In experiments on SnTe (Fm-3m), the shear modulus is 20.8 GPa (isotropic average of measured elastic constants), the Young's modulus is 51.2 GPa (ultrasonic pulse echo), the Poisson's ratio is 0.267 (isotropic average of measured elastic constants), the C11 is 109.3 GPa (cubic, 293 K) and the C12 is 2.1 GPa (cubic, 293 K).
Task: estimate the PBE0 result for NaCl-type tin monotelluride.
Answer: G (polycrystalline average) 30.1 GPa, polycrystalline Young's modulus E 73.4 GPa, Poisson coefficient ν in the isotropic approximation 0.219, C11 126 GPa, C12 2.2 GPa and C13 2.2 GPa